Simulation summary

Crystal; Space group; Case; measured; Functional; Remark; Result
SnGe₂ZnO₄; #25; -; -; rVV10; doubtful; electron effective mass 0.83 m_e
Li₂ZrSiO₅; #129; -; -; rigid-ion Morse (force field); -; "elastic stiffness constant C44 76.98 GPa; maximum zone-centre vibrational frequency of the computational cell 996.9 1/cm; Poisson's ratio from the Hill-averaged bulk and shear moduli 0.270; polycrystalline longitudinal sound velocity 9.161 km/s; transverse sound velocity v_t of the polycrystalline aggregate 5.140 km/s; Debye temperature from elastic constants 768.2 K"
ordered InSe₀.₇₅S₀.₂₅; #8; -; -; PET-MAD-S 1.6+D3(BJ) (machine-learned potential); -; E_f -0.7 eV atom⁻¹
C49-TiSi₂; -; (0 0 1) face, slab thickness = 8.9 Å; TiSi2 (Fddd): work function 3.95 eV; PBE; -; WF 4.5 eV
Ag₃CuNi₂Sn₂; #38; neutral Ni-on-Cu antisite, pure-element reservoirs, 32-atom supercell; -; MACE-MPA-0 (machine-learned potential); -; formation energy E_f 0.0 eV
HfWO4; Cmmm; -; -; PBEsol; -; "a 6.767 Å; cell length b 6.940 Å; c lattice constant 3.023 Å"
NaCl-type NaH; -; -; bulk modulus 19 GPa (NaCl); PBEsol+D3; -; bulk modulus K 23 GPa
CoAl; #166; (112̄0) face, slab thickness = 4.1 Å; -; PBEsol; doubtful: it includes the strain energy of another functional's geometry; surface energy σ 2.2 J m-2
ordered Cd₀.₅Zn₀.₅Se; #160; (112̄0) face, slab thickness = 4.2 Å; bulk Cd0.5Zn0.5Se (alloy, F-43m): band gap 2.1 eV (experimental value quoted from Adachi's 2009 compilation); HSE06@PBE; -; calculated E_g (direct) 2.949 eV
B₂GaAl₂P₅; #160; -; -; r2SCAN+rVV10; doubtful: it includes the strain energy of another functional's geometry; E_f -0.3 eV atom⁻¹
AgNO3; R3c; Cd substituting for Ag, 25% Cd; -; r2SCAN; doubtful; "net magnetic moment of the simulation cell (spin only) 0.370 Bohr magnetons; largest single-site spin moment (m_max) 0.091 Bohr magnetons"
Ga₃AlP₂As₂; #8; (0 1 0) face, slab thickness = 5.9 Å; -; revPBE; doubtful: it includes the strain energy of another functional's geometry; surface energy σ 0.6 J m-2
ZnSnO3; R32; neutral Zn vacancy, 40-atom cell, from the pure elements; -; TPSS; doubtful: it includes the strain energy of another functional's geometry; formation energy E_f 5.8 eV
CuSnO₂; #99; -; -; PBE+D3(BJ); doubtful; density of states within about 0.4 eV of the Fermi energy 0.424 states/eV per atom
ordered Hf₀.₇₅Ti₀.₂₅N; #221; neutral Ti-on-Hf antisite, 32 atoms per supercell; -; PBEsol; -; density of states within about 0.4 eV of the Fermi energy 0.361 states/eV per atom
ordered SnS₁.₅Se₀.₅; #44; -; -; PBE; -; "calculated maximum gap around the Fermi energy 0.720 eV; calculated energy of the lowest unoccupied state relative to the highest occupied state 0.720 eV"
Fe₂PtNi; #47; (1 1 0) face, slab thickness = 6.3 Å; -; EAM (force field); -; surface energy σ 2.1 J m-2
PbHgSeTe; #186; -; -; LAK; -; calculated E_g (direct) 0.765 eV
Zn2SSe; P3m1; -; -; r2SCAN+D3(BJ); -; cell volume per atom 21 A^3/atom
TaNb₃As₆P₂; #8; -; -; PBE; -; calculated E_gap 0.0 eV
TaW₃Mo; #42; (0 1 0) face, slab thickness = 4.5 Å; -; PBEsol; -; surface energy σ 3.2 J m-2
In₂GaSb₂As; #8; (0 1 0) face, slab thickness = 4.5 Å; -; PBEsol; -; calculated E_gap 1.2 eV
GeSe₂; -; neutral Ge vacancy in a sheet, 36 atoms per supercell; -; HSE06; -; ionization potential 5.7 eV
Be2AlGa3O8; Pm; -; -; PBEsol; -; reciprocal of the direction-averaged inverse hole effective mass 2.857 m_e
Ti₂GeSiO₈; #5; -; -; LDA; doubtful; reciprocal of the direction-averaged inverse hole effective mass 2.165 m_e
ZnTiAs2S8; C2; -; -; MACE-MPA-0+D3(BJ) (machine-learned potential); -; softest optical mode frequency at q = 0 (negative if unstable) 47.94 1/cm
WGeSi; #65; (1 0 0) face, slab thickness = 4.7 Å; -; MACE-MPA-0 (machine-learned potential); -; surface energy σ 1.4 J m-2
GaSb; -; slab cut parallel to the (112̄0) plane, around 8 Å in thickness; -; HSE06; -; E_vac − E_CBM 3.7 eV
Ag2InGaTe4; I-4; Sn substituting for Ga, 1 in 5; -; r2SCAN+D3(BJ); doubtful: the moment doesn't fit the electron count, so bands are partly filled on this k-mesh; "net magnetic moment of the simulation cell (spin only) 0.750 Bohr magnetons; largest single-site spin moment (m_max) 0.094 Bohr magnetons"
AlB₂N₃; #8; neutral B vacancy, 36 atoms per supercell; -; rev-vdW-DF2; -; "mean radial displacement of the defect's first coordination shell (positive outward) 0.218 Å; greatest distance moved by any host atom 0.435 Å"
GaSc₂AlN₄; #6; -; -; LAK; -; calculated E_gap 3.4 eV
ZnGeN₂; #14; -; ZnGeN2 (orthorhombic, Pna21): band gap 3.3 eV (direct); r2SCAN; -; calculated E_gap 2.1 eV